| Compound | Symmetry | Theory | Remark | Result | experimental value |
|---|---|---|---|---|---|
| LaTc₂Si₂ | I4/mmm | r2SCAN meta-GGA | - | density 7.04 g/cm³; energy above competing phases 10 meV/atom; cohesive energy 5.79 eV/atom; states at Fermi level 0.65 per eV per atom | - |
| KNaMg₂F₆ | R3 | r2SCAN meta-GGA | without LO-TO splitting | top optical phonon 520 cm⁻¹ | - |
| CoSn-type NiIn | - | r2SCAN meta-GGA | - | resistivity at 300 K 8.2 μΩ cm | - |
| Cu2GeS3 | Cmc21 | HSE06 hybrid DFT | - | theoretical band gap 1.50 eV | Cu2GeS3 (Cc): band gap = 1.59 eV (exciton photoluminescence) |
| Na3HTe | Pm-3m | r2SCAN+rVV10 | - | density 3.17 g/cm³; energy above competing phases -19 meV/atom; cohesive energy 2.45 eV/atom | - |
| La₃NS₃ | Pnma | r2SCAN meta-GGA | - | electronic permittivity by r2SCAN 6.39 | - |
| ZrGeTe₃Se | P2₁/m | r2SCAN+rVV10 | - | energy of formation -0.68 eV per atom | - |
| K₂MoAs₂ | R3̄ | r2SCAN meta-GGA | - | volume 27.8 Å³ per atom | - |
| K3NaP2O6F2 | P-3m1 | HSE06 hybrid DFT | without LO-TO splitting | top optical phonon 1177 cm⁻¹ | - |
| Al₃BS₆ | P1 | HSE06 hybrid DFT | - | theoretical band gap 3.91 eV | - |
| PbTeO₃ | Cc | r2SCAN meta-GGA | - | energy of formation -1.20 eV per atom | - |
| In₃AsTe₂Br₂ | P3m1 | r2SCAN+rVV10 | - | density-of-states mass of the electrons 0.21 mₑ; electron mass in the lightest direction 0.09 mₑ; electron mass in the heaviest direction 14.88 mₑ; electrons' distance to the next band at their edge 0.49 eV; density-of-states mass of the holes 1.33 mₑ; hole mass in the lightest direction 0.61 mₑ | - |
| CaBe2Ge2-type PrIr₂Si₂ | - | r2SCAN meta-GGA | - | volume 17.3 Å³ per atom | - |
| AgGaSiSe₄ | I4̄ | r2SCAN meta-GGA | - | volume 25.0 Å³ per atom | - |
| Zr₂N₂ICl | P2/m | HSE06 with spin-orbit coupling | - | theoretical band gap 1.92 eV | - |
| TiOF₂ | Pm | r2SCAN meta-GGA | - | energy of formation -3.53 eV per atom | - |